DFT results

tetragonal La3Zn in P4/mmm was studied in r²SCAN, where its volume per atom equals 32 A^3/atom.

ZnMg3S3Se in R3m (+1.5% biaxial strain in the (11-20) plane) was studied in PBEsol, where its volume per atom equals 23 A^3/atom.

trigonal Y3TeS2 in P-3m1 was studied in HSE06, where its volume per atom equals 23 A^3/atom.

orthorhombic Ba4AgAu3As2P2 in Imm2 was studied in PBEsol (remark: doubtful: it relaxed to a cell whose proportions differ from the given one's by over 8%), where its volume per atom equals 26 A^3/atom.

tetragonal PtAu2Zn in P4mm was studied in PBEsol, where its volume per atom equals 16 A^3/atom.

When MgO (Fm-3m) is measured, the volume is 9.44 Å³/atom (diffraction). Within PBEsol, MgO in P63/m is found to have a volume per atom of 14 A^3/atom.

TlCuHfSe3 in Cmcm was studied in PBEsol, where its volume per atom equals 23 A^3/atom.

trigonal CsScS2 in P-3m1 was studied in rev-vdW-DF2, where its volume per atom equals 26 A^3/atom.